DFT results

## NaSb (space group I41/acd)
HSE06 results
formation energy from the elements: -0.37 eV per atom
measured: NaSb (P21/c): formation enthalpy -66.2 kJ/mol (at 298 K)

## NaEuGaF6 (space group P3, trigonal)
r²SCAN+rVV10 results
formation energy from the elements: -3.38 eV per atom

## Ni3MnO4 (space group Pm-3m, cubic)
r²SCAN+U results
formation energy from the elements: -1.38 eV per atom

## KInTe2 (space group I4/mcm)
r²SCAN+rVV10 results
theoretical density: 5.01 g/cm³
decomposition energy (negative if stable): -95 meV atom⁻¹
atomisation energy per atom: 3.03 eV per atom

## Rb2PtAs2 (space group Cmcm)
HSE06 results
calculated band gap: 0.00 eV

## bismuth oxysulfide (space group Pnma, orthorhombic)
HSE06 results
calculated direct gap Eg^dir: 1.95 eV

## α-BiB3O6 (space group C2)
DD-r²SCANH with spin-orbit coupling results
energy by which the lowest direct gap exceeds the band gap with the DD-r2SCANH functional: 0.32 eV

## KLiS2O7 (space group C2, monoclinic)
HSE06 results
formation energy from the elements: -1.71 eV per atom

## CsBa2Fe2F11 (space group I4/mmm)
r²SCAN+U results
current spin polarization P (maximized over direction): 0.0 %
maximal altermagnetic spin-splitting energy: 0.00 eV
average AM spin splitting: 0.000 eV

## Zr3Zn (space group Pm-3m, cubic)
r2SCAN results
G: 49 GPa
Young's modulus of elasticity: 126 GPa

## iron(II) iodide (space group P-3m1, trigonal)
HSE06 results
calculated band gap: 2.33 eV

## TiTcSi2 (space group Pmc21, orthorhombic)
r2SCAN results
formation energy from the elements: -0.56 eV per atom